DFT results

When B2Ga2Al3As7 [#160] is calculated with GGA-PBEsol, the volume per atom is 20 Å3/atom.
When rhombohedral perovskite LaCoO3 is calculated with MACE-MPA-0 (machine-learned potential), the volume per atom is 12 Å3/atom. In experiments on LaCoO3 (Pm-3m), the volume is 11.15 Å³/atom (diffraction).